Computed values

Crystal; Symmetry; System; Theory; Result; measured
forsterite (Mg2SiO4); Pnma; -; LDA; "unit-cell parameter a 10.059 Å; lattice constant b 5.907 Å; lattice constant c 4.714 Å"; a = 10.205, b = 5.984, c = 4.754 Å (295 K, diffraction, on the paper's own axes)
barium chromate (BaCrO4); #62; -; vdW-DF2; calculated Eg^dir 2.70 eV; band gap 2.63 eV
K3NaSn3Se8; #125; on the r2SCAN+rVV10 structure; G0W0@r2SCAN, plus r2SCAN's shift by spin-orbit coupling; calculated E_gap 2.86 eV; K3NaSn3Se8 (tetragonal): band gap 2.2 eV
FeGe(OH)6; #1; -; revPBE; spin magnetic moment μS on the iron atom 3.45 μB; -
lithium molybdate (Li2MoO4); #148; -; r2SCANh; total (electronic + ionic) dielectric constant 5.2; static permittivity 5.5 (ceramic, at microwave frequency)
dichromium nitride (Cr2N); #162; -; BLYP; mean atomic volume 10.3 Å3/atom; volume 9.97 Å³/atom (diffraction)
cesium hexafluorohafnate (Cs2HfF6); #164; -; LAK; mean atomic volume 19.1 Å3/atom; volume 19.65 Å³/atom (diffraction)
cubic Laves phase HfV2; -; -; RPBE; unit-cell parameter a 7.383 Å; a = 7.4 Å (C15 Laves, 298 K)